BLYP run on B2 AuMg finished: V/N = 19 A^3/atom; vs measured: volume 17.31 Å³/atom (diffraction)
GGA-PBEsol run on orthorhombic BaVO2S (#25), +0.75% uniaxial deformation along [010] finished: V/N = 17 A^3/atom
MACE-MPA-0 (machine-learned potential) run on monoclinic ordered Cd0.25Zn0.75Se0.5Te0.5 (#6) finished: V/N = 28 A^3/atom
rSCAN run on trigonal ordered Sc0.25In0.25Al0.5N (#156) finished: V/N = 13 A^3/atom
DFT-LDA run on monoclinic NbPtSe4 (#11) finished: V/N = 21 A^3/atom
GGA-PBEsol run on monoclinic SnGeSi (#12), (001) in-plane biaxial strain of +1% finished: V/N = 26 A^3/atom
MACE-MPA-0+D3(BJ) (machine-learned potential) run on wurtzite aluminum antimonide, (0001) in-plane biaxial strain of +1.5% finished: V/N = 29 A^3/atom; vs measured: unstrained AlSb (F-43m): volume 28.86 Å³/atom (diffraction)
GGA-PBEsol run on trigonal ordered Hg0.5Zn0.5Se (#156), (10-10) in-plane biaxial strain of +1.6% finished: V/N = 26 A^3/atom